Relaxed structures from a DFT study of interstitial Pt in SrBi2Ta2O9 (Cmc21)

They can include metastable forms and reference structures, such as a clean host or a free molecule. Learned potentials proposed many of the starting structures, and made any amorphous part.

A periodic cell (Bi16O72PtSr8Ta16, charge +4), relaxed in r2SCAN with forces of up to 0.17 eV/Å left:
113
Lattice="0 0 -11.1166 0 11.1055 -5.5583 12.5713 -2.7764 0" pbc="T T T"
O 10.375 8.523 -15.578
O 1.705 8.391 -15.391
O 6.347 8.335 -15.094
O 3.966 7.333 -14.168
O 0.014 6.762 -14.053
Ta 10.434 4.192 -14.014
O 8.578 4.488 -13.989
Ta 2.117 6.979 -13.979
Sr 0.025 9.727 -13.988
Bi 7.454 6.649 -13.582
Bi 5.087 9.523 -13.567
O 10.507 2.646 -12.795
O 10.405 8.218 -12.805
O 2.148 5.517 -12.695
O 1.834 2.769 -12.592
O 1.764 8.317 -12.585
O 5.955 2.697 -12.491
O 10.803 5.443 -12.548
O 5.907 5.519 -12.521
O 6.332 8.239 -12.296
O 8.609 1.045 -11.34
Ta 10.432 1.336 -11.282
O 8.624 6.478 -11.287
Ta 10.56 7.041 -11.26
O 12.496 7.159 -11.259
Sr 0.061 1.41 -11.179
O 4.065 3.944 -11.169
Ta 2.101 4.206 -11.185
O 0.104 4.435 -11.213
Sr 0.032 6.971 -11.222
O 4.003 9.495 -11.225
Ta 2.165 9.723 -11.196
Pt 6.056 4.123 -11.091
Bi 7.551 -1.294 -10.764
Bi 4.986 7.191 -10.771
Bi 4.878 1.206 -10.679
Bi 8.636 4.442 -10.655
O 10.292 3.063 -10.153
O 10.406 8.501 -10.003
O 2.087 0.061 -9.927
O 2.17 5.665 -9.9
O 10.86 0.186 -9.781
O 1.811 2.824 -9.815
O 10.742 5.626 -9.829
O 1.711 8.387 -9.822
O 6.098 2.722 -9.673
O 6.062 5.545 -9.658
O 6.225 -0.047 -9.53
O 6.305 8.41 -9.536
O 12.528 3.905 -8.589
O 8.65 4.547 -8.561
O 12.537 -1.599 -8.548
O 8.621 -0.937 -8.53
O 3.973 1.552 -8.466
Ta 10.479 -1.318 -8.443
Ta 2.103 1.386 -8.415
Sr 0.073 4.147 -8.389
Ta 2.168 6.995 -8.422
O 3.982 7.374 -8.432
Sr 0.022 9.787 -8.408
Ta 10.634 4.194 -8.312
Bi 5.04 9.544 -7.99
Bi 7.639 1.158 -7.941
Bi 4.973 3.951 -7.931
Bi 7.542 6.778 -7.907
O 10.463 2.62 -7.278
O 10.444 8.213 -7.249
O 1.991 -0.065 -7.114
O 2.086 5.522 -7.145
O 1.64 8.302 -7.052
O 10.882 -0.085 -7.008
O 1.741 2.739 -7.049
O 10.908 5.47 -6.981
O 6.326 -0.116 -6.766
O 6.322 2.678 -6.807
O 6.251 5.423 -6.828
O 6.33 8.271 -6.745
O 8.615 6.588 -5.887
O 8.633 1.045 -5.846
O 12.565 1.639 -5.741
O 3.964 3.821 -5.738
Ta 2.107 4.178 -5.651
O 12.517 7.215 -5.701
O 3.954 9.375 -5.731
Ta 2.1 9.705 -5.661
Sr 0.047 1.426 -5.618
Ta 10.493 1.379 -5.638
Ta 10.47 7.004 -5.628
Sr 0.044 6.945 -5.545
Bi 5.043 1.397 -5.319
Bi 7.5 4.251 -5.312
Bi 7.547 -1.278 -5.202
Bi 4.987 7.121 -5.197
O 10.458 2.929 -4.464
O 2.002 0.066 -4.356
O 2.109 5.626 -4.353
O 1.698 2.857 -4.265
O 10.85 0.108 -4.233
O 10.784 5.68 -4.222
O 6.258 2.812 -4.118
O 6.229 5.555 -4.081
O 6.28 0.062 -4.009
O 3.938 1.713 -3.138
O 12.557 -1.562 -2.924
Ta 10.458 -1.361 -2.874
O 8.621 -0.908 -2.895
Ta 2.091 1.416 -2.881
Bi 4.831 3.913 -2.876
Sr 0.037 4.21 -2.848
Bi 7.488 1.189 -2.428
O 2.092 -0.047 -1.586
O 10.904 -0.06 -1.439
O 6.252 -0.071 -1.167

A periodic cell (Bi16O72PtSr8Ta16, charge +4), relaxed in r2SCAN with forces of up to 0.14 eV/Å left:
113
Lattice="0 0 -11.1166 0 11.1055 -5.5583 12.5713 -2.7764 0" pbc="T T T"
O 10.388 8.428 -15.513
O 1.721 8.393 -15.4
O 6.33 8.412 -15.085
O 0.006 6.745 -14.101
O 3.966 7.356 -14.123
Ta 10.474 4.192 -14.025
O 8.601 4.528 -13.979
Ta 2.118 6.975 -13.995
Sr 0.001 9.709 -14.015
Bi 5.069 9.571 -13.587
Bi 7.478 6.759 -13.518
O 10.431 8.257 -12.757
O 10.484 2.717 -12.719
O 2.1 5.491 -12.741
O 1.66 2.73 -12.644
O 10.868 5.5 -12.61
O 1.725 8.299 -12.61
O 6.16 2.803 -12.36
O 5.996 5.536 -12.378
O 6.299 8.277 -12.318
O 3.857 3.652 -11.409
O 8.642 1.046 -11.346
O 0.007 4.404 -11.301
O 8.653 6.501 -11.334
O 12.549 7.219 -11.296
Ta 10.518 1.346 -11.238
Sr 0.016 1.367 -11.209
Ta 2.065 4.163 -11.223
Sr 0.03 6.931 -11.236
Ta 10.559 7.021 -11.245
O 3.963 9.359 -11.215
Ta 2.088 9.73 -11.223
Pt 6.151 4.241 -10.949
Bi 8.765 4.343 -10.945
Bi 4.887 7.345 -10.754
Bi 7.549 -1.213 -10.747
Bi 4.845 1.33 -10.675
O 2.146 0.099 -9.97
O 2.134 5.647 -9.959
O 10.408 8.438 -9.96
O 10.52 2.826 -9.939
O 10.855 5.582 -9.895
O 1.657 8.391 -9.857
O 10.889 0.034 -9.847
O 1.672 2.828 -9.835
O 6.136 2.813 -9.636
O 6.225 0.046 -9.517
O 5.829 5.498 -9.543
O 6.308 8.406 -9.543
O 8.697 4.526 -8.744
O 3.935 7.441 -8.591
O 12.564 -1.654 -8.52
O 8.614 -0.947 -8.516
O 3.938 1.751 -8.54
O 12.569 3.947 -8.515
Ta 2.109 6.983 -8.459
Ta 10.469 -1.344 -8.448
Ta 2.041 1.41 -8.441
Sr 0.007 4.188 -8.439
Ta 10.579 4.178 -8.367
Sr 0.005 9.747 -8.408
Bi 7.633 1.159 -7.915
Bi 7.509 6.732 -7.884
Bi 5.045 9.559 -7.943
Bi 5.013 3.883 -7.809
O 2.101 -0.079 -7.173
O 10.451 2.703 -7.161
O 2.125 5.503 -7.2
O 10.479 8.263 -7.197
O 10.895 -0.037 -7.064
O 1.695 2.741 -7.071
O 10.871 5.518 -7.051
O 1.7 8.294 -7.059
O 6.325 8.248 -6.751
O 6.309 -0.114 -6.745
O 6.342 2.626 -6.726
O 6.25 5.394 -6.742
O 3.952 3.811 -5.873
O 8.599 6.599 -5.885
O 8.631 0.995 -5.815
Ta 10.475 1.372 -5.65
Ta 2.052 4.196 -5.679
O 0.017 4.435 -5.745
Ta 10.456 6.976 -5.658
O 12.543 7.179 -5.698
O 3.975 9.388 -5.743
Ta 2.109 9.707 -5.667
Sr 0.025 1.426 -5.64
Sr 0.018 6.976 -5.609
Bi 7.562 -1.267 -5.181
Bi 5.058 1.393 -5.212
Bi 7.505 4.286 -5.12
Bi 5.007 7.128 -5.142
O 2.087 0.087 -4.404
O 10.444 2.848 -4.387
O 2.149 5.647 -4.403
O 10.878 0.059 -4.284
O 1.744 2.86 -4.294
O 10.788 5.614 -4.29
O 6.304 0.063 -3.981
O 6.219 2.839 -4.022
O 6.237 5.621 -3.972
O 12.567 -1.617 -3.003
O 3.939 1.744 -3.007
Ta 10.469 -1.352 -2.878
O 8.624 -0.917 -2.921
Ta 2.051 1.406 -2.883
Sr 0.013 4.207 -2.873
Bi 4.78 3.846 -2.64
Bi 7.581 1.185 -2.363
O 2.082 -0.071 -1.621
O 10.911 -0.046 -1.503
O 6.262 -0.041 -1.164

A periodic cell (Bi16O72PtSr8Ta16, charge +3, atomic moments summing to 0.9 μB), relaxed in r2SCAN with forces of up to 0.17 eV/Å left:
113
Lattice="0 0 -11.1166 0 11.1055 -5.5583 12.5713 -2.7764 0" pbc="T T T"
O 10.372 8.46 -15.541
O 1.705 8.39 -15.392
O 6.334 8.375 -15.101
O 12.57 3.975 -14.075
O 3.961 7.333 -14.145
Ta 10.457 4.192 -14.022
Ta 2.115 6.976 -13.991
Sr 0.004 9.719 -13.999
O 8.596 4.508 -13.927
Bi 7.469 6.701 -13.536
Bi 5.066 9.549 -13.55
O 10.415 8.233 -12.775
O 10.494 2.694 -12.736
O 2.109 5.503 -12.714
O 1.781 2.747 -12.6
O 10.849 5.468 -12.57
O 1.736 8.303 -12.596
O 5.952 5.542 -12.482
O 6.035 2.729 -12.414
O 6.318 8.259 -12.304
O 8.638 1.068 -11.331
O 0.055 4.405 -11.261
O 8.651 6.468 -11.318
O 12.526 7.2 -11.284
O 3.982 9.451 -11.262
Ta 10.497 1.339 -11.247
Sr 0.042 1.382 -11.192
O 3.993 3.888 -11.234
Ta 2.099 4.183 -11.202
Sr 0.044 6.941 -11.219
Ta 10.566 7.022 -11.239
Ta 2.132 9.724 -11.211
Pt 6.102 4.181 -11.008
Bi 8.724 4.34 -10.905
Bi 4.938 7.224 -10.763
Bi 7.562 -1.262 -10.746
Bi 4.901 1.282 -10.674
O 2.092 0.076 -9.95
O 10.473 2.913 -10.02
O 10.407 8.463 -9.974
O 10.847 5.608 -9.861
O 2.123 5.657 -9.925
O 10.885 0.086 -9.82
O 1.752 2.828 -9.819
O 1.695 8.392 -9.834
O 6.109 2.761 -9.597
O 6.011 5.607 -9.584
O 6.243 0.001 -9.527
O 6.294 8.423 -9.545
O 8.694 4.532 -8.731
O 12.542 -1.628 -8.531
O 8.619 -0.941 -8.54
O 3.952 1.592 -8.485
O 12.557 3.927 -8.523
O 3.951 7.406 -8.484
Ta 10.472 -1.345 -8.444
Ta 2.082 1.39 -8.427
Sr 0.038 4.165 -8.409
Ta 10.596 4.185 -8.356
Ta 2.134 6.982 -8.428
Sr 0.016 9.763 -8.403
Bi 7.486 6.728 -8.002
Bi 5.035 9.546 -7.965
Bi 7.607 1.188 -7.939
Bi 4.941 3.936 -7.913
O 10.445 2.676 -7.205
O 2.125 5.497 -7.164
O 10.451 8.244 -7.214
O 2.026 -0.079 -7.149
O 1.722 2.736 -7.053
O 10.878 -0.061 -7.039
O 10.876 5.499 -7.027
O 1.662 8.291 -7.046
O 6.313 -0.107 -6.763
O 6.309 2.677 -6.773
O 6.253 5.402 -6.812
O 6.321 8.243 -6.772
O 8.599 6.566 -5.889
O 8.626 1.023 -5.826
O 12.563 1.647 -5.749
O 3.949 3.786 -5.716
Ta 2.093 4.174 -5.652
Ta 10.436 6.981 -5.656
O 12.528 7.189 -5.705
O 3.954 9.37 -5.741
Ta 2.093 9.707 -5.663
Sr 0.031 1.423 -5.63
Ta 10.483 1.373 -5.647
Sr 0.016 6.956 -5.585
Bi 5.028 1.441 -5.252
Bi 7.501 4.285 -5.273
Bi 7.545 -1.241 -5.189
Bi 5.005 7.137 -5.197
O 2.042 0.08 -4.382
O 10.444 2.878 -4.411
O 2.102 5.634 -4.372
O 10.866 0.077 -4.261
O 1.68 2.851 -4.267
O 10.781 5.638 -4.258
O 6.261 2.842 -4.066
O 6.288 0.084 -3.989
O 6.237 5.579 -4.05
O 3.936 1.735 -3.097
O 12.56 -1.596 -2.944
Ta 10.464 -1.352 -2.872
O 8.626 -0.902 -2.909
Ta 2.083 1.412 -2.886
Sr 0.026 4.209 -2.857
Bi 4.861 3.947 -2.776
Bi 7.528 1.204 -2.387
O 2.091 -0.065 -1.607
O 10.915 -0.05 -1.475
O 6.262 -0.061 -1.158

A periodic cell (Bi16O72PtSr8Ta16, charge +5, atomic moments summing to 0.9 μB), relaxed in r2SCAN with forces of up to 0.13 eV/Å left:
113
Lattice="0 0 -11.1166 0 11.1055 -5.5583 12.5713 -2.7764 0" pbc="T T T"
O 10.403 8.444 -15.516
O 1.712 8.389 -15.402
O 6.342 8.386 -15.067
O 12.567 3.97 -14.089
O 3.96 7.367 -14.132
Ta 10.457 4.192 -14.026
O 8.586 4.524 -13.967
Sr 12.569 6.934 -14.012
Ta 2.114 6.975 -13.995
Bi 5.075 9.574 -13.592
Bi 7.443 6.727 -13.519
O 10.42 8.256 -12.756
O 10.477 2.716 -12.714
O 2.114 5.492 -12.736
O 1.758 2.739 -12.622
O 10.84 5.489 -12.594
O 1.714 8.297 -12.609
O 6.114 2.809 -12.422
O 5.863 5.599 -12.366
O 6.315 8.295 -12.303
O 3.958 3.739 -11.354
O 8.639 1.034 -11.336
Ta 10.495 1.331 -11.251
O 0.051 4.405 -11.275
O 8.636 6.475 -11.315
O 12.534 7.201 -11.284
Sr 0.044 1.375 -11.2
Ta 2.06 4.181 -11.214
Sr 0.017 6.933 -11.242
Ta 10.541 7.023 -11.249
O 3.955 9.309 -11.198
Ta 2.068 9.71 -11.217
Pt 6.028 4.23 -11.002
Bi 8.749 4.337 -10.892
Bi 7.564 -1.234 -10.738
Bi 4.85 1.268 -10.669
Bi 4.972 7.378 -10.731
O 2.135 0.086 -9.962
O 10.467 2.885 -10.001
O 2.146 5.648 -9.957
O 10.413 8.438 -9.952
O 10.817 5.57 -9.898
O 1.636 8.381 -9.851
O 10.899 0.068 -9.834
O 1.737 2.826 -9.832
O 6.114 2.789 -9.693
O 5.77 5.522 -9.621
O 6.228 0.016 -9.515
O 6.347 8.443 -9.516
O 8.678 4.512 -8.726
O 3.938 7.45 -8.637
O 12.57 -1.642 -8.519
O 8.626 -0.937 -8.531
O 3.961 1.669 -8.509
O 12.56 3.932 -8.527
Ta 2.111 6.985 -8.456
Ta 10.48 -1.336 -8.444
Ta 2.069 1.397 -8.43
Sr 0.033 4.172 -8.423
Ta 10.582 4.178 -8.354
Sr 0 9.753 -8.407
Bi 7.639 1.17 -7.921
Bi 5.056 9.585 -7.934
Bi 4.962 3.889 -7.809
Bi 7.533 6.766 -7.843
O 2.089 -0.091 -7.155
O 10.454 2.684 -7.185
O 2.139 5.503 -7.196
O 10.473 8.267 -7.194
O 10.9 -0.043 -7.055
O 1.718 2.738 -7.065
O 1.706 8.289 -7.061
O 10.862 5.517 -7.048
O 6.335 2.636 -6.751
O 6.251 5.403 -6.763
O 6.324 -0.112 -6.747
O 6.325 8.261 -6.734
O 8.599 6.618 -5.874
O 8.636 1 -5.823
O 3.958 3.805 -5.813
Ta 2.065 4.191 -5.67
O 0.017 4.433 -5.745
O 12.54 7.177 -5.705
O 3.98 9.389 -5.732
Ta 2.112 9.704 -5.662
Sr 0.034 1.422 -5.641
Ta 10.488 1.372 -5.647
Sr 0.019 6.972 -5.599
Ta 10.469 6.988 -5.648
Bi 5.062 1.375 -5.26
Bi 7.603 -1.229 -5.176
Bi 7.498 4.277 -5.166
Bi 4.994 7.131 -5.139
O 2.078 0.068 -4.395
O 10.44 2.855 -4.394
O 2.138 5.644 -4.394
O 10.883 0.06 -4.282
O 1.735 2.856 -4.284
O 10.779 5.621 -4.281
O 6.226 2.822 -4.064
O 6.314 0.076 -3.986
O 6.218 5.586 -3.977
O 3.95 1.722 -3.059
O 0.008 1.176 -2.974
Ta 10.475 -1.35 -2.877
O 8.637 -0.892 -2.915
Ta 2.065 1.395 -2.889
Sr 0.029 4.209 -2.875
Bi 4.768 3.824 -2.749
Bi 7.563 1.204 -2.381
O 2.09 -0.073 -1.615
O 10.932 -0.035 -1.497
O 6.268 -0.032 -1.157

A periodic cell (Bi36O162PtSr18Ta36, charge +4), relaxed in r2SCAN:
253
Lattice="12.5713 8.3291 0 12.5713 -8.3291 0 0 0 -16.6749" pbc="T T T"
Bi 7.541 -1.234 -16.304
Bi 5.004 1.554 -16.29
Bi 7.573 4.273 -16.301
Bi 17.544 4.347 -16.284
Bi 17.604 -1.356 -16.186
Bi 20.13 1.504 -16.213
O 10.43 -2.721 -15.511
O 14.679 -2.711 -15.507
O 2.144 0.084 -15.498
O 22.989 0.061 -15.521
O 10.444 2.844 -15.51
O 14.751 2.819 -15.487
O 10.82 -5.508 -15.413
O 14.265 -5.507 -15.396
O 10.839 0.037 -15.408
O 14.359 0.035 -15.4
O 10.882 5.596 -15.396
O 14.273 5.598 -15.408
O 6.291 -2.686 -15.133
O 18.881 -2.736 -15.09
O 6.27 0.083 -15.123
O 18.844 0.067 -15.081
O 6.294 2.84 -15.097
O 18.837 2.866 -15.129
O 12.55 -7.189 -14.108
O 12.573 -1.614 -14.093
O 16.551 -1.085 -14.061
O 8.603 -1.025 -14.112
O 21.174 1.73 -14.112
O 3.944 1.78 -14.075
O 12.595 3.902 -14.095
O 8.628 4.538 -14.08
O 16.527 4.562 -14.142
Ta 10.477 -6.939 -14.01
Ta 14.668 -6.92 -14.004
Sr 12.544 -4.152 -14.007
Ta 10.453 -1.382 -14.012
Ta 14.675 -1.39 -13.998
Sr 12.571 1.373 -13.982
Ta 10.475 4.174 -14.004
Ta 14.672 4.172 -14.004
Sr 12.575 6.943 -13.981
Bi 7.532 -4.328 -13.562
Bi 5.032 -1.544 -13.554
Bi 7.542 1.223 -13.555
Bi 17.607 -4.337 -13.526
Bi 20.16 -1.584 -13.477
Bi 17.596 1.196 -13.492
O 14.672 -2.868 -12.731
O 10.461 -2.85 -12.728
O 2.096 -0.067 -12.725
O 23.037 -0.083 -12.73
O 10.478 2.7 -12.726
O 14.708 2.719 -12.7
O 10.855 -5.606 -12.626
O 14.231 -5.609 -12.622
O 10.856 -0.054 -12.624
O 14.29 -0.053 -12.621
O 10.892 5.493 -12.619
O 14.285 5.506 -12.623
O 6.297 -2.877 -12.382
O 6.286 -0.092 -12.351
O 18.854 -2.874 -12.313
O 18.904 -0.078 -12.299
O 6.315 2.692 -12.33
O 18.85 2.685 -12.348
O 16.512 -4.596 -11.343
O 8.614 -4.546 -11.313
Ta 14.652 -4.207 -11.257
O 12.571 -3.929 -11.29
O 3.967 -1.769 -11.326
O 21.201 -1.788 -11.343
O 8.621 1.009 -11.319
O 16.537 0.995 -11.312
O 12.582 1.625 -11.287
O 12.575 7.165 -11.273
Sr 12.561 -6.964 -11.206
Ta 10.467 -4.181 -11.23
Ta 2.114 -1.4 -11.231
Sr 12.564 -1.4 -11.223
Ta 10.473 1.377 -11.235
Ta 14.682 1.372 -11.222
Sr 12.592 4.152 -11.202
Ta 10.488 6.921 -11.227
Bi 7.607 -1.185 -10.83
Bi 5.017 1.61 -10.798
Bi 20.136 1.559 -10.828
Bi 17.611 4.375 -10.796
Bi 17.605 -1.22 -10.748
Bi 7.554 4.342 -10.742
O 14.705 -2.722 -9.968
O 10.471 -2.707 -9.939
O 10.889 0.043 -9.854
O 2.127 0.062 -9.943
O 23.014 0.065 -9.947
O 10.453 2.836 -9.928
O 14.694 2.815 -9.904
O 10.871 -5.508 -9.848
O 14.272 -5.509 -9.845
O 14.276 0.034 -9.846
O 10.866 5.591 -9.84
O 14.311 5.585 -9.843
O 6.318 -2.641 -9.649
O 6.316 0.099 -9.585
O 18.859 2.846 -9.585
O 18.852 -2.686 -9.543
O 18.889 0.111 -9.549
O 6.3 2.854 -9.547
O 8.639 -0.967 -8.576
O 16.539 -1.01 -8.586
O 12.571 -7.184 -8.534
Ta 10.497 -6.93 -8.453
Ta 14.68 -6.912 -8.456
O 12.601 -1.607 -8.492
Ta 10.468 -1.362 -8.46
Ta 14.7 -1.428 -8.513
Sr 12.562 1.41 -8.496
O 3.964 1.767 -8.548
O 21.208 1.807 -8.521
O 12.575 3.935 -8.499
O 16.563 4.537 -8.497
O 8.622 4.565 -8.503
Sr 12.571 -4.15 -8.437
Ta 10.479 4.183 -8.45
Ta 14.716 4.189 -8.444
Sr 12.587 6.944 -8.445
Bi 5.118 -1.359 -8.214
Bi 7.665 -4.389 -8.093
Bi 17.671 1.279 -8.088
Bi 17.569 -4.327 -7.973
Bi 20.105 -1.563 -7.978
Bi 7.547 1.303 -8.032
O 10.473 -2.825 -7.161
O 14.707 -2.842 -7.173
O 2.1 -0.054 -7.166
O 23.068 -0.064 -7.159
O 10.902 -5.587 -7.075
O 14.277 -5.594 -7.072
O 10.886 -0.012 -7.063
O 14.36 -0.049 -7.071
O 10.492 2.723 -7.14
O 14.712 2.737 -7.108
O 10.874 5.528 -7.062
O 14.289 5.509 -7.063
O 6.427 -2.698 -6.971
O 18.868 2.775 -6.863
O 18.794 -2.811 -6.751
O 6.273 0.003 -6.839
O 18.846 -0.036 -6.753
O 6.327 2.762 -6.769
O 3.985 -1.727 -5.855
O 8.627 -4.582 -5.818
O 16.532 -4.557 -5.806
O 21.168 -1.721 -5.78
Sr 12.579 -6.952 -5.658
Ta 10.47 -4.187 -5.681
Ta 14.679 -4.175 -5.667
O 12.597 -3.92 -5.725
Ta 2.083 -1.376 -5.691
Sr 12.542 -1.441 -5.69
Ta 23.003 -1.404 -5.681
O 8.593 1.073 -5.737
Ta 14.554 1.299 -5.748
Ta 10.427 1.378 -5.674
O 12.626 1.67 -5.698
Sr 12.555 4.201 -5.695
O 12.622 7.14 -5.691
Bi 17.66 4.706 -5.643
O 16.56 1.163 -5.5
Bi 17.637 -1.221 -5.203
Bi 7.566 -1.128 -5.228
Bi 5.004 1.58 -5.203
Bi 20.09 1.581 -5.247
Bi 7.477 4.311 -5.241
O 10.464 -2.711 -4.394
O 14.774 -2.701 -4.379
O 2.147 0.062 -4.387
O 23.066 0.062 -4.397
O 10.475 2.831 -4.369
O 10.877 -5.507 -4.3
O 14.294 -5.507 -4.289
O 10.887 0.039 -4.309
O 14.246 0.003 -4.311
O 14.745 2.739 -4.273
O 10.827 5.593 -4.285
O 14.394 5.571 -4.283
O 6.263 -2.637 -4.141
Pt 16.747 2.621 -4.069
O 18.763 2.877 -4.098
O 18.828 -2.684 -4.002
O 6.248 0.104 -4.006
O 6.292 2.87 -3.998
O 18.868 0.106 -3.926
O 21.189 1.782 -3.074
O 12.598 3.936 -3.057
O 12.582 -7.166 -2.97
O 12.594 -1.655 -2.974
O 8.612 -1.006 -3.034
O 3.96 1.77 -3.008
Ta 10.458 -6.93 -2.91
Ta 14.677 -6.929 -2.889
Sr 12.564 -4.185 -2.877
Ta 10.445 -1.378 -2.906
Ta 14.601 -1.381 -2.886
O 16.51 -0.877 -2.868
Sr 12.541 1.397 -2.885
Ta 10.451 4.177 -2.892
O 16.532 4.259 -2.856
O 8.605 4.499 -2.901
Sr 12.549 6.993 -2.904
Ta 14.547 4.234 -2.811
Bi 7.504 -4.419 -2.393
Bi 17.577 -4.37 -2.389
Bi 20.195 -1.701 -2.375
Bi 5.068 -1.573 -2.422
Bi 7.503 1.223 -2.434
Bi 17.641 0.91 -2.244
O 10.454 -2.833 -1.619
O 14.686 -2.846 -1.608
O 2.119 -0.07 -1.606
O 23.021 -0.08 -1.627
O 10.553 2.711 -1.598
O 10.855 -5.607 -1.522
O 14.286 -5.601 -1.503
O 10.872 -0.043 -1.519
O 14.205 -0.039 -1.515
O 14.511 2.751 -1.547
O 10.934 5.495 -1.525
O 14.244 5.545 -1.498
O 18.815 2.512 -1.299
O 18.871 -2.958 -1.196
O 6.295 -2.921 -1.245
O 6.263 -0.14 -1.249
O 6.268 2.631 -1.209
O 18.928 -0.253 -1.114
O 16.503 1.018 -0.423
O 8.591 -4.561 -0.306
O 16.522 -4.546 -0.194
O 12.549 -3.942 -0.186
O 21.23 -1.862 -0.249
O 3.944 -1.797 -0.221
O 8.599 1.026 -0.218
O 12.575 7.2 -0.164
Sr 12.557 -6.933 -0.104
Ta 10.451 -4.184 -0.131
Ta 14.667 -4.182 -0.11
Ta 2.106 -1.368 -0.081
Sr 12.55 -1.415 -0.08
Ta 10.436 1.363 -0.11
Ta 14.593 1.38 -0.116
O 12.587 1.59 -0.085
Ta 10.498 6.923 -0.116
Sr 12.546 4.138 -0.048
